Computed values

We ran MEAM (force field) on 24R-carborundum (+1.2% biaxial strain in the (0001) plane) and found that its mean atomic volume is 10.6 A^3/atom. As measured, unstrained SiC (24-layer polytype, R3m) has a volume of 10.37 Å³/atom (diffraction).
When monoclinic Pb$_5$S$_2$Se$_3$ [C2/m] is calculated with MACE-MPA-0 (machine-learned potential), the E$_f$ is -0.56 eV atom⁻¹.
When monoclinic Ca$_2$HfO$_6$Sn [C2/m] (on the lattice of Sr2HfSnO6) is calculated with LDA, the theoretical smallest valence-to-conduction band gap at the same k-point is 3.775 eV.
When Al8C3N4 [R-3m] (at 5 GPa) is calculated with GGA-PBEsol, the DOS within ~0.4 eV of E$_F$ is 0.094 states/eV per atom.
When gamma-N$_3$Nb$_4$ (-1.5% biaxial strain in the (110) plane) is calculated with GGA-PBE, the theoretical energy band gap is 0.00 eV. Measurements on unstrained NbN0.75 (alloy) find a band gap of 0 eV (metallic, no gap).
When orthorhombic Ag$_2$Al$_2$Cu [Immm] (+1% biaxial strain in the (001) plane, other dimensions held) is calculated with r²SCAN, the theoretical energy band gap is 0.00 eV.
When tetragonal Ca$_2$NbO$_6$Sc [P4/mmm] is calculated with GGA-PBEsol, the E$_f$ is -3.06 eV atom⁻¹.
When monoclinic Cu$_7$InO$_4$ [P2/m] (+1.5% biaxial strain in the (100) plane) is calculated with PBE+U, the electron effective mass is 0.28 m0.
We ran LDA on tetragonal tin(IV) sulfide [I$\bar{4}$2d] and found that its E$_f$ is -0.38 eV atom⁻¹. Experimentally, SnS2 (hexagonal, P-3m1) has a formation enthalpy of -153.6 kJ/mol (298.15 K).
When cubic GaLi$_2$Rh [F$\bar{4}$3m] (+3% biaxial strain in the (001) plane, other dimensions held) is calculated with PET-OMat-S (machine-learned potential), the total energy per atom referenced to zero strain is 12.44 meV per atom and the average in-plane normal stress (+ tensile, − compressive) is 4.613 GPa.
When Cs2MnTe2 [Ibam] is calculated with GGA-PBEsol, the maximum spin magnetic moment on a single atom is 4.178 μ_B.
We ran PET-OMAD-S (machine-learned potential) on hexagonal AlC$_2$Nb$_3$ [P6$_3$/mmc] and found that its E$_f$ is -0.60 eV atom⁻¹.
We ran GGA-PBE on rhombohedral AlFeLa$_2$O$_6$ [R$\bar{3}$] and found that its maximum spin magnetic moment on a single atom is 4.144 μ_B.
We ran r²SCAN on trigonal S$_3$SeSnTi [P3m1] and found that its theoretical smallest valence-to-conduction band gap at the same k-point is 0.445 eV.
When chalcopyrite copper indium selenide is calculated with r²SCAN, the mean atomic volume is 24.6 A^3/atom. When CuInSe2 (I-42d) is measured, the volume is 24.26 Å³/atom (diffraction).
When ZrTe [P-6m2] is calculated with GGA-PBE (remark: without LO-TO splitting), the highest optical phonon frequency at Γ is 200 cm-1.